Calculated properties

RPBE gives Rh (Fm-3m) a lattice parameter along the a axis of 3.853 Å. Experimentally, it has a = 3.8 Å (fcc, 298 K). r2SCAN+rVV10 predicts that trinickel silicide (Pm-3m, No. 221) has an incompressibility of 248 GPa. PBE0 gives aluminium tribromide (P21/c, No. 14) (remark: it relaxed far from the starting structure) a calculated E_gap of 6.37 eV. r2SCAN0 predicts that stannic fluoride (I4/mmm, No. 139) has a lattice parameter along the a axis of 4.042 Å and a c-axis lattice parameter of 7.825 Å. As measured, it has a = 4.048, c = 7.93 Å (SnF4 type). vdW-DF-cx predicts that Heusler Ni2HfAl (Fm-3m, No. 225) has a lattice parameter along the a axis of 6.032 Å. As measured, it has a = 6.081 Å (Cu2MnAl type). LDA predicts that tetragonal dimanganese boride has a magnetic moment per atom of 0.00 Bohr magnetons per atom. B3LYP gives Ba2YbTaO6 (Fm-3m) a calculated Eg (direct) of 4.46 eV. DD-RSH-CAM with spin-orbit coupling gives Ba2B10O17 (P-1, No. 2) (at the r²SCAN equilibrium geometry) a calculated Eg (direct) of 10.23 eV. revPBE gives Ba2GaSe4 (P21/c) a lattice parameter along the a axis of 13.516 Å, a b lattice parameter of 6.597 Å, a c-axis lattice parameter of 21.363 Å and an angle β between lattice vectors a and c of 104.20 degrees. Experiment gives it a = 13.239, b = 6.431, c = 20.643 Å (single crystal, single-crystal X-ray diffraction, on the paper's own axes). AM05 gives B2 LaMg (Pm-3m, No. 221) a volume per atom of 30.2 Å³ per atom. In the lab, it shows a volume of 31.17 Å³/atom (diffraction). CAM-B3LYP gives Cs2Ba3(P2O7)2 (P212121, No. 19) (at the r²SCAN equilibrium geometry) a calculated E_gap of 9.67 eV. r2SCAN, at 300 K with vibrations gives hydroxyl topaz (Al2SiO4(OH)2) (Pnma, No. 62) a volume per atom of 8.2 Å³ per atom.